GW (G0W0 from PBE) run on 2H-WSSe in P63mc, +3% shear deformation between [1-100] and [11-20] finished: theoretical band gap = 1.19 eV; vs measured: WSSe (P3m1): optical gap 1.84 eV (film, 1 layer, photoluminescence band centre)
DFT (PBE) run on Sc3InN4 in Cmmm, +2.4% biaxial strain in the (001) plane finished: theoretical band gap = 0.67 eV